DFT results

Task: estimate the AM05 result for a C dopant on a N site (next to 6 In) in ordered Sc$_{0.5}$In$_{0.5}$N in R$\bar{3}$m, #166 (25% C-doped).
Answer: computed occupied-unoccupied gap 0.000 eV

Task: estimate the WC result for CsCl-type ScAl (110) (film 7.1 angstroms in thickness).
Answer: density of states within about 0.2 eV of the Fermi energy 1.043 states/eV per atom

As measured, SiO2 (quartz, P3121) has a mean surface energy of 0.78 J/m² (powder).
Task: estimate the r2SCAN result for alpha-quartz SiO$_2$ (0001) (film 5.5 angstroms in thickness) (remark: doubtful: it includes the strain energy of another functional's geometry).
Answer: surface energy per unit area 2.6 J/m2

Task: estimate the PBE result for a neutral Cd vacancy in Cd3Zn3TeS2Se3 in P31m (36-atom cell).
Answer: mean outward relaxation of the nearest neighbours around the defect -0.202 Å and largest atomic shift in the host crystal 0.408 Å

Q: What does HSE06@PBE give for α-quartz GeO$_2$ (0001) in P3$_2$21, #154 (film 7.7 angstroms in thickness)?
A: The conduction band minimum below the vacuum level is 5.3 eV.

Q: What does PBEsol give for Al$_3$Pb in Pm$\bar{3}$m, #221?
A: The ω$_{max}$(Γ) of the simulation cell is 206.7 1/cm, the direction-averaged Drude plasma frequency is 11.24 eV and the (ρλ)_avg over directions is 5.928 10⁻¹⁶ Ω m².

Q: What does PBE give for a neutral Hf vacancy defect in HfTiCO in R3m, #160 (28-atom supercell, elemental reference states) (remark: doubtful: it includes the strain energy of another functional's geometry)?
A: The defect formation energy is 2.6 eV.

Q: What does PBEsol give for a neutral Ni-on-Fe antisite in L12 Ni3Fe in Pm-3m (32-atom cell)?
A: The mean outward relaxation of the nearest neighbours around the defect is 0.001 Å and the largest atomic shift in the host crystal is 0.001 Å.

Q: What does r2SCAN give for the (001) surface of rock-salt HfN in Fm-3m (20.4 Å film) (remark: doubtful: it includes the strain energy of another functional's geometry)?
A: The surface energy per unit area is 1.7 J/m2.

Experimentally, bulk LiAsSe2 (Cc) has a band gap of 1.06 eV (powder).
Task: estimate the r2SCAN+D3(BJ) result for LiAsSe$_2$ (010) in Cc, #9 (film 5.4 angstroms in thickness).
Answer: computed E$_g$ 1.2 eV

Task: estimate the rigid-ion Morse (force field) result for TiSnSi2O8 in Pm.
Answer: average volume per atom 10 Å³/atom

Q: What does rVV10 give for ThCo2Si2 in I4/mmm (remark: doubtful: it includes the strain energy of another functional's geometry)?
A: The enthalpy of formation is -0.7 eV atom⁻¹.

Task: estimate the PBE result for neutral Te on the Se site (site 7 of 7) in ordered WSe$_{1.75}$Te$_{0.25}$ in Pm, #6 (24-atom supercell, elemental reference states) (remark: doubtful: it includes the strain energy of another functional's geometry).
Answer: defect formation energy 1.1 eV

Task: estimate the PBE result for SnMoS$_2$Se$_2$ in Pm, #6.
Answer: density of states within about 0.2 eV of the Fermi energy 0.358 states/eV per atom

Task: estimate the RPBE result for ordered Mg$_{0.25}$Cd$_{0.75}$S$_{0.25}$Se$_{0.75}$ (11$\bar{2}$0) in R3m, #160 (film 6.4 angstroms in thickness).
Answer: conduction band minimum below the vacuum level 3.5 eV

Measurements on KCl (Fm-3m) find an electron affinity of 0.38 eV (single crystal, additively coloured crystal with K colloids, 300-450 C, assuming metal work function 2.2 eV, electronic conductivity temperature dependence).
Q: What does r2SCAN give for the (001) surface of rock-salt KCl in Fm-3m (6.2 Å film)?
A: The conduction band minimum below the vacuum level is 0.8 eV.